First-principles data

Crystal & Space group & Case & Functional & Remark & Result & observed \\
\hline
ordered SnS0.5Se0.5 & P2_1/m, no. 11 & - & PBE+rVV10L & - & volume per atom 25.7 A^3/atom & - \\
ScCu3 & I4/mmm & - & DFT-PBE & - & calculated energy gap 0.00 eV & - \\
ordered WS1.75Se0.25 & P3m1, no. 156 & neutral sulfur vacancy (site 1 of 7), periodic cell with 48 atoms & HSE06@PBE & - & calculated maximum bandgap in the neighbourhood of the Fermi energy 0.630 eV; calculated occupied-unoccupied gap 0.630 eV & - \\
InSe (indium monoselenide) & - & 2D slab & DFT-PBEsol & - & ionisation energy 5.27 eV & - \\
ordered Ga0.75Al0.25P0.5As0.5 & Cm, no. 8 & (010)-oriented surface, 3.9 Å thick film & DFT-PBEsol & - & specific surface energy 0.64 J/m2 & - \\
NiGe (nickel germanide) & - & slab cut parallel to the (001) plane, thickness ≈ 12 Å & DFT-r2SCAN & - & work function φ 4.48 eV & - \\
Si8TaTi3 & C222, no. 21 & manganese on the titanium site (site 2 of 2), 1 out of 6 & DFT-PBE & - & lattice parameter a 8.248 Å; cell parameter along the b axis 8.557 Å; cell length c 4.756 Å; avg. dopant–NN distance (10 neighbors) 2.622 Å; ΔV/V (per-atom volumes) -2.062 % & - \\
InGa2As3 & P3m1 & - & MACE-MPA-0 (machine-learned potential) & - & volume per atom 25.7 A^3/atom & - \\
PtInGa & F-43m & (110) surface, 10.9 Å film & revPBE & - & work function φ 4.06 eV & - \\
ordered Ta0.5Nb0.5Ru & P4/mmm, no. 123 & (110)-oriented surface, 4.3 Å thick film & DFT-PBEsol & - & work function φ 4.45 eV & - \\
Mg4ZrN4 & P-43m & Li substituting for Mg (site 2 of 2), 1 in 16 & MACE-MPA-0 (machine-learned potential) & - & energy of substitution -0.86 eV & - \\
orthorhombic NaO4Cl & Cmcm & (001) surface, 3.6 Å film & DFT-PBEsol & - & specific surface energy 0.12 J/m2 & - \\
Ga3Zr & I4/mmm, no. 139 & (100)-oriented surface, 7.8 Å thick film & DFT-r2SCAN & doubtful: it includes the strain energy of another functional's geometry & specific surface energy 1.63 J/m2 & - \\
PbSnSe2Te & R3m & sheet, 2 layers & optB86b-vdW & doubtful & work function φ 5.96 eV & - \\
CsCl-type CoSi & Pm-3m, no. 221 & lithium on the cobalt site, 1 out of 16 & DFT-PBE & doubtful & DOS within ~0.4 eV of EF 0.622 states/eV per atom; electron spin polarization in an energy window around EF -33.01 %; net spin magnetization integrated over the cell 7.826 Bohr magnetons & - \\
AlAs4BGa2 & P3m1, no. 156 & (11-20)-oriented surface, 9.6 Å thick film & PBE+D3(BJ) & - & ionisation energy 4.98 eV & - \\
MoP (molybdenum phosphide) & P6_3/mmc, no. 194 & (11-20)-oriented surface, 12.9 Å thick film & DFT-r2SCAN & - & calculated energy gap 0.00 eV & bulk MoP (P-6m2): band gap 0 eV (a metal, no gap) \\
ordered InSe0.5S0.5 & P6_3mc, no. 186 & nitrogen on the sulfur site, 1 out of 8 & rVV10 & - & net spin magnetization integrated over the cell 1 Bohr magnetons; largest atomic spin magnetic moment 0.360 Bohr magnetons & - \\
CoCu & C2/m, no. 12 & (100)-oriented surface, 4.1 Å thick film & DFT-PBE & - & DOS within ~0.2 eV of EF 0.965 states/eV per atom; electron spin polarization in an energy window around EF -66.57 %; largest atomic spin magnetic moment 1.776 Bohr magnetons & - \\
ordered InSe0.75S0.25 & Cm, no. 8 & - & HSE06@PBE & - & calculated minimum direct band gap 1.144 eV & - \\
ordered Sn0.2Si0.8C & P3m1, no. 156 & indium on the tin site, 1 out of 4 & DFT-PBEsol & - & energy of substitution 0.71 eV & - \\
ordered Sc0.5Ga0.5N & P3m1, no. 156 & (11-20)-oriented surface, 5.0 Å thick film & PET-MAD-S 1.6 (machine-learned potential) & - & specific surface energy 1.62 J/m2 & - \\
wurtzite ZnO & P63mc & (10-10) surface, 14.2 Å film & PBE+D4 & - & conduction band minimum below the vacuum level 4.99 eV & electron affinity 4.6 eV ((10-10) face) \\
Al3As2P & I-4m2, no. 119 & (100)-oriented surface, 3.9 Å thick film & HSE06@PBE & - & calculated energy gap 2.70 eV & - \\
TiSiO4 (titanium orthosilicate) & I4_1md, no. 109 & - & DFT-PBEsol & - & electron band mass 1.87 mₑ & - \\
bcc chromium & - & - & optB86b-vdW & doubtful & DOS within ~0.4 eV of EF 0.757 states/eV per atom & - \\
Co5Fe6Ni & Cmmm, no. 65 & (010)-oriented surface, 5.9 Å thick film & DFT-r2SCAN & - & specific surface energy 2.62 J/m2 & - \\
ordered Sn0.25Si0.25Ge0.5 & P1, no. 1 & neutral silicon vacancy (site 3 of 3), periodic cell with 24 atoms & DFT (LDA) & - & average outward relaxation of the first-neighbor shell around the defect -0.537 Å; maximum host-atom displacement 2.028 Å & - \\
Sm-type lithium & - & neutral single vacancy (site 1 of 2), periodic cell with 48 atoms & WC & - & DOS within ~0.4 eV of EF 0.470 states/eV per atom & - \\
YNbSe4 & P2/m & - & PBE+D3(BJ) & - & lattice parameter a 5.875 Å; cell parameter along the b axis 3.694 Å; cell length c 6.665 Å; ρ_calc 5.715 g/cc; average distance from each atom to its closest neighbor 2.625 Å; angle β between the conventional lattice vectors a and c 91.06 ° & - \\
PbSnTe2 & P4/nmm, no. 129 & neutral lead vacancy, 32-atom cell, μi = μi(pure element) & DFT-r2SCAN & doubtful: it includes the strain energy of another functional's geometry & energy of formation 1.23 eV & - \\
Al2Co & P2/m, no. 10 & - & RPBE & doubtful: it includes the strain energy of another functional's geometry & formation enthalpy -0.32 eV atom⁻¹ & - \\